InS (R3m) was studied in r2SCAN+D4, where its cell volume per atom equals 27 Å³/atom. As measured, InS (Pnnm) has a volume of 23.29 Å³/atom (diffraction).
NbRh₃Cd₂ (P4/mmm) was studied in HSE06 (remark: without LO-TO splitting), where its highest-frequency Γ mode without LO–TO splitting equals 224 cm^-1.
Within HSE06, Ag₂TlInI₄ (P2/m) (at the lattice parameters of Na₂TlInI₄) is found to have a calculated band gap of 2.5 eV.
Zr4PtCu (I422) was studied in MACE-MPA-0 (machine-learned potential), where its polycrystalline shear modulus in the Voigt-Reuss-Hill approximation equals 22.11 GPa, its modulus of elasticity (Hill average) equals 62.49 GPa, its second-order elastic constant C11 equals 155.4 GPa, its second-order elastic constant C12 equals 117.5 GPa, its second-order elastic constant C13 equals 91.03 GPa and its second-order elastic constant C33 equals 166.8 GPa.
Within r²SCAN, Sc₄P₃Se (I4/mmm) is found to have an enthalpy of formation of -1.8 eV atom⁻¹.
TiGeSi₂O₈ (Immm) ((001)-plane biaxial strain: +1.6%) was studied in r2SCAN+D3(BJ), where its elastic strain energy equals 11.12 meV per atom and its mean in-plane normal stress in the tension-positive convention equals 12.29 GPa.
MgTiNiCu (F-43m) was studied in HSE06, where its DOS near EF (about ±0.2 eV) equals 0.672 states/eV per atom and its mean carrier speed at the Fermi energy equals 4.138 10⁵ m/s.
TiAg₃ (P6₃/mmc) ((0001)-plane biaxial strain: -2%) was studied in MACE-MPA-0 (machine-learned potential), where its cell volume per atom equals 17 Å³/atom.
NbTaV (Imma) was studied in r2SCAN+D3(BJ)-ATM, where its calculated band gap equals 0.0 eV.
Within M06-SX, Mg₂CdO₃ (P4/nmm) is found to have a calculated smallest direct gap of 3.358 eV.
MgScPdIn (F-43m) was studied in GGA-PBEsol, where its bulk modulus B equals 87 GPa.
Ni₂AuGa (P4/mmm) was studied in HSE12s, where its bulk modulus B equals 176 GPa.